tetragonal NbTa3Zr2N2 in P4mm, (001) biaxial strain, ε = +1.6% / r²SCAN+SOC / volume 16 Å^3/atom
SrVS3 in Cmc21 / PBEsol+DMFT / calculated E_gap 0.0 eV
trigonal NbTaZr in P3m1 / MS1 / formation energy per atom 0.1 eV per atom
tetragonal HgCdMg2Te4 in I-4 / TASK / hole effective mass (harmonic mean over directions) 0.386 mₑ
monoclinic ScLuGe2O7 in C2 / DFT (r2SCAN) / calculated density 5.536 g/cc / average nearest-neighbor distance 1.824 Å / cell parameter a 6.749 Å / unit cell dimension b 8.828 Å / cell length c 4.911 Å / β (conventional cell) 101.9 deg
Cd4SeTeS2 in Amm2, +0.8% biaxial strain in the (100) plane / DFT (r2SCAN) / volume 29 Å^3/atom
TaNbW2 in Pmmm, -1.5% biaxial strain in the (001) plane / DFT (r2SCAN) / electronic density of states near the Fermi level (within about 0.2 eV) 0.660 states/eV per atom / mean Fermi velocity ⟨vF⟩ 7.105 10⁵ m/s / energy difference ΔE with respect to the unstrained lattice 7.949 meV/atom / average in-plane stress (tensile positive) -5.308 GPa
orthorhombic AlIn3NP3 in Amm2 / GAM / volume 22 Å^3/atom
hexagonal GeSSe in P63mc / SCAN+rVV10 / volume 21 Å^3/atom
rhombohedral YScAsSb in R3m / hybrid DFT (HSE06) / compression modulus 76 GPa
tetragonal Ti2Sr2O5 in P4/mmm / DFT (PBEsol) / formation energy per atom -3.0 eV per atom
triclinic C40H24S2 in P-1, at 3 gigapascals / rVV10 / hole effective mass (harmonic mean over directions) 0.560 mₑ
TaCoPtAl5 in Pmm2, on the lattice of TaCoNiAl5 / r²SCAN+rVV10 / electronic density of states near the Fermi level (within about 0.2 eV) 0.350 states/eV per atom
B2 PdMn, (001) biaxial strain, ε = -2.4% / hybrid DFT (HSE06) (remark: not the ground state) / total magnetic moment per atom 2.4 μB/atom
triclinic CdClI in P-1, ordered Cm structure with 58% unlike-atom pairs / DD-r²SCANH / calculated E_gap 4.3 eV
L12 Cu3Pd, -2% [001] uniaxial strain / DFT (PBEsol) / volume 12 Å^3/atom; vs measured: unstrained Cu3Pd (Pm-3m): volume 12.56 Å³/atom (diffraction)